Experimentally, PdSn (Pnma) has a volume of 18.74 Å³/atom (diffraction).
Q: What does PBEsol give for PdSn (Pnma)?
A: The volume per atom is 19.0 Å3/atom.

Measurements on SnSe (Pnma) find a smallest direct gap of 1.2 eV (orthorhombic, 300 K).
Q: What does GAM give for alpha-SnSe (Pnma)?
A: The calculated minimum direct band gap is 0.938 eV.

Task: estimate the vdW-DF2 result for magnesium cadmium mercury telluride (Mg$_3$Cd$_2$HgTe$_6$) (Cm, No. 8) ([100] axis strained uniaxially by -1.5%).
Answer: m$_e$* 0.09 m₀

Q: What does r²SCAN-L give for scandium gallium telluride (Sc$_5$GaTe$_4$) (I4/m, No. 87) (at p = 1 GPa)?
A: The density of states within about 0.2 eV of the Fermi energy is 0.526 states/eV per atom.